According to DFT-LDA, RhCo₅ (P-62m, #189) has a DOS within ~0.2 eV of E_F of 1.117 states/eV per atom, a degree of spin polarisation around E_F of -25.29 % and a maximum local spin moment of 1.715 μB. According to DFT-LDA, Ag₂PdO₂ (Immm, #71) (biaxially strained by +2% in the (010) plane) has an energy relative to the unstrained structure of 5.812 meV atom⁻¹ and a ⟨σ_∥⟩ (tension positive) of 3.452 GPa. According to HSEsol, Ag₃AlGa₂S₆ (P31c, #159) (remark: doubtful: it includes the strain energy of another functional's geometry) has an E − E(P31m order, 67% unlike pairs) of -0.074 meV atom⁻¹. At the r²SCAN level, Ga4AlInN6 (R3) shows a transverse acoustic velocity v_T in polycrystalline form of 4.195 km/s and a Debye characteristic temperature from elastic data of 609.0 K. As measured, C10H10O4S2 (P-1) has a = 5.563, b = 6.931, c = 7.617 Å (single crystal, 296 K, single-crystal X-ray diffraction, on the paper's own axes). At the HSE06+D3 level, C10H10O4S2 (P-1) (at 6 GPa) shows a lattice parameter a of 4.963 angstrom, a length of lattice vector b of 6.447 angstrom, a unit-cell parameter c of 6.908 angstrom, a density ρ of 2.041 g cm⁻³, an average nearest-neighbor distance of 1.170 angstrom and a minimum first-shell distance around H of 1.025 angstrom. At the r²SCAN level, Sr₂PdH₄ (I4/mmm, #139) shows a mean atomic volume of 15.0 Å3/atom. At the GGA-PBEsol level, NpAsTe (P4/nmm, #129) (+1% [001] uniaxial strain) shows a strain averaged over the two transverse directions of -0.301 %. At the DSH level, K₂AgAuTe₂ (C2/m, #12) shows a calculated energy gap of 3.03 eV. When unstrained CdTe (zincblende, F-43m) is measured, the hole mass is 0.63 m_e (300 K). At the r²SCAN level, wurtzite CdTe (sheared by +3% between the [0001] and [11-20] axes) shows a harmonic mean of the directional hole effective masses of 0.240 mₑ, an energy relative to the unstrained structure of 1.162 meV atom⁻¹ and a σ_shear of 0.347 GPa. According to SevenNet-l3i5 (machine-learned potential), Cu2CdIn2Se5 (Cm) has a bulk modulus K of 52 GPa. According to r²SCAN, MoTiCSi (R3m, #160) (external pressure of 3 GPa) has a DOS within ~0.2 eV of E_F of 0.740 states/eV per atom and a mean Fermi velocity ⟨v_F⟩ of 3.560 10⁵ m/s. As measured, unstrained Sr3Al2O6 (Pa-3) has a band gap of 6.3 eV. At the LAK level, Sr₃Al₂O₆ (I4/mmm, #139) (biaxially strained by -2.4% in the (100) plane) shows a calculated energy gap of 3.04 eV. At the HSE level, Rb2K2SnBi2 (R-3m) shows a calculated energy gap of 0.00 eV. At the GGA-PBEsol level, In3Ga2P5 (C2) shows a mean atomic volume of 23.1 Å3/atom. At the GGA-PBEsol level, Mo₃Pt₂Cu₃ (R32, #155) shows a bulk modulus K of 205 GPa. At the GGA-PBEsol level, Hg2Zn5S7 (R3m) shows an elastic tensor component C33 of 138.6 GPa, an elastic tensor component C44 of 22.77 GPa, a Poisson's ratio from the Hill-averaged bulk and shear moduli of 0.334, a polycrystalline longitudinal elastic wave velocity v_l of 4.432 km/s, a transverse acoustic velocity v_T in polycrystalline form of 2.214 km/s and a Debye characteristic temperature from elastic data of 268.7 K. At the r²SCAN level, Cs₂CaMg₂Te₄ (C2/m, #12) shows an average of the 4 shortest interatomic distances from the Mg site of 2.819 angstrom. Measurements on unstrained C6H8Cl2N2Pd (P2/c) find a volume of 11.60 Å³/atom (296 K, diffraction). At the rVV10 level, C₆H₈Cl₂N₂Pd (P2/c, #13) (biaxially strained by -1% in the (010) plane) shows a mean atomic volume of 11.1 Å3/atom. At the HSE06+D3(BJ) level, C₉H₈INO₂S (P-1, #2) (external pressure of 3 GPa) (remark: without LO-TO splitting) shows a top zone-centre optical mode of 3200 1/cm. At the HSE level, Pb4SnSe2Te3 (Imm2) (+4.5% biaxial strain in the (010) plane) shows a lattice parameter a of 4.676 angstrom, a length of lattice vector b of 6.332 angstrom, a unit-cell parameter c of 23.46 angstrom, a density ρ of 7.115 g cm⁻³, an average nearest-neighbor distance of 3.065 angstrom and a minimum first-shell distance around Sn of 3.083 angstrom. According to GGA-PBEsol, Sr₃Ga₃Ge₂TaO₁₄ (P321, #150) (biaxially strained by +2% in the (0001) plane) has a mean atomic volume of 13.8 Å3/atom. At the r²SCAN level, LaYGeN₂O₂ (P3m1, #156) (remark: doubtful: the cell is unstable against strain in DFT) shows an elastic tensor component C11 of 150.8 GPa, an elastic tensor component C12 of 75.84 GPa, an elastic tensor component C13 of 75.61 GPa, an elastic tensor component C33 of 225.5 GPa and an elastic tensor component C44 of -5.92 GPa. At the rVV10 level, Sn₂SbTe₂Se (Pm, #6) shows a bulk modulus K of 23 GPa. At the MS0 level, Ca₂Cu₃Zn (R-3m, #166) (remark: doubtful: it includes the strain energy of another functional's geometry) shows a heat of formation of -0.11 eV/atom.